Simulation summary

According to r2SCAN+SOC, PtNi2Al [I-4m2] has a net moment of 0.2 μB/atom.
At the r2SCAN0 level, Cd4ZnSTe4 [R3m] (-1% biaxial strain in the (11-20) plane) shows a calculated band gap of 2.1 eV.
At the DFT-LDA level, ScCu4Cd [F-43m] (-1.2% biaxial strain in the (110) plane) shows a density of states within about 0.2 eV of the Fermi level of 0.486 states/eV per atom, an energy relative to the unstrained cell of 3.633 meV/atom and a mean in-plane stress, positive in tension of -3.621 GPa.
According to r2SCAN meta-GGA, AgYPd2 [P4/mmm] has a resistivity times mean free path, ρλ (in the basal plane) of 16.52 10⁻¹⁶ Ω m² and a resistivity times mean free path, ρλ (along c) of 18.67 10⁻¹⁶ Ω m².
At the GFN1-xTB (tight binding) level, In3Al2P5 [I-4m2] (+1% biaxial strain in the (001) plane) shows an energy relative to the unstrained cell of 1.147 meV/atom and a mean in-plane stress, positive in tension of 0.762 GPa.
According to vdW-DF, Ba2ZrMnO6 [Fm-3m] (remark: not the ground state) has a net moment of 0.3 μB/atom.
At the r2SCAN+D3(BJ) level, KTl2TaSe4 [I-42m] shows a static permittivity of 15.
At the r2SCAN meta-GGA level, orthorhombic BeSiN2 [Pna21] (-1.6% biaxial strain in the (001) plane) shows a lowest optical phonon at the zone centre (negative if imaginary) of 302.7 cm⁻¹, a mean electronic relative permittivity of 4.262 and a long-wavelength refractive index (mean over directions) of 2.064.
According to r2SCAN meta-GGA, Be2CdZnO4 [P3m1] (remark: doubtful) has a static permittivity of 12.
At the DFT (PBEsol) level, Hf2BTe [R-3m] (remark: without LO-TO splitting) shows a top optical phonon of 546 cm-1.
According to DFT (PBEsol), ScHfN [P-6m2] (remark: without LO-TO splitting) has a top optical phonon of 579 cm-1.
At the vdW-DF3-opt1 level, niobium trialuminide [Pm-3m] shows a volume of 16 Å³/atom.
According to GW (G₀W₀@PBE), ScZnAlO4 [Imma] (on the lattice of ScZnGaO4) has a calculated smallest direct gap of 5.035 eV.
According to r2SCAN+D3(BJ)-ATM, CsB2NbO6 [R-3m] has an energy of formation of -2.7 eV/atom.
According to HSE12s, HfSSe [P3m1] (-3% biaxial strain in the (0001) plane) has a calculated smallest direct gap of 2.167 eV.
At the DFT (PBEsol) level, Mg4SiGeO8 [F-43m] shows a hole mass (harmonic mean over directions) of 2.129 m_e, a shear modulus (Hill average) of 107.6 GPa, a Young's modulus (Hill average) of 267.6 GPa, an elastic constant C11 of 297.1 GPa and an elastic constant C12 of 112.0 GPa.
At the CHGNet 0.3.0+D3(BJ) (machine-learned potential) level, 2H-stannic sulfide (-1.6% biaxial strain in the (10-10) plane) shows a volume of 22 Å³/atom.
At the PBEsol+SOC level, HfRuCoGa [F-43m] shows a density of states within about 0.2 eV of the Fermi level of 0.130 states/eV per atom.
At the AM05 level, MgSiPAs [I212121] shows a volume of 22 Å³/atom.
According to vdW-DF3-opt1, BeZnS2 [Pmc21] has a calculated band gap of 3.1 eV.
At the PET-OMAD-S (machine-learned potential) level, zinc-blende AlAs [F-43m] shows a volume of 23 Å³/atom. As measured, AlAs (F-43m) has a volume of 22.67 Å³/atom (diffraction).
At the MS-PBEl level, zincblende gallium(III) antimonide shows a calculated band gap of 0.0 eV. When it is measured, the band gap is 0.75 eV (zincblende, 300 K, direct).
At the PET-MAD-S 1.6 (machine-learned potential) level, WRuIr2 [Cmcm] shows an energy of formation of -0.3 eV/atom.
According to r2SCAN meta-GGA, NaSrSb [F-43m] has a mean lattice thermal conductivity at 300 K of 2.758 W/(m K) and a mean lattice thermal conductivity at 300 K with a single isotope of each element of 2.766 W/(m K).
According to TM, Cs3PS3 [R3m] has a hole mass (harmonic mean over directions) of 2.125 m_e.
According to DFT (PBEsol), SrLaCu2P2 [P-3m1] has a phonon-limited resistivity at 300 K of 48 μΩ cm.
According to DFT-LDA, Au2Ag2SnSb [I4mm] has a calculated band gap of 0.0 eV.
At the PET-OMat-S (machine-learned potential) level, V3Fe [Pm-3n] (-1.5% biaxial strain in the (001) plane) shows an energy relative to the unstrained cell of 8.092 meV/atom and a mean in-plane stress, positive in tension of -7.033 GPa.
At the r2SCAN+rVV10 level, Cs2KIrH6 [Fm-3m] shows a volume of 17 Å³/atom.
At the HSE06 hybrid DFT level, BaCaAg2Te2F2 [P4mm] (on the lattice of BaSrAg2Te2F2) shows a calculated band gap of 2.1 eV.
At the DFT (PBEsol) level, Ca2NiCu [Amm2] shows a Poisson's ratio (Hill average) of 0.283, a longitudinal speed of sound in a polycrystal of 4.389 km/s, a transverse speed of sound in a polycrystal of 2.413 km/s and an elastic Debye temperature of 286.9 K.
At the PET-OMAD-S (machine-learned potential) level, HgZn5S4Te2 [R3] (+1.5% shear strain between [11-20] and [0001]) shows a lowest optical phonon at the zone centre (negative if imaginary) of 40.79 cm⁻¹.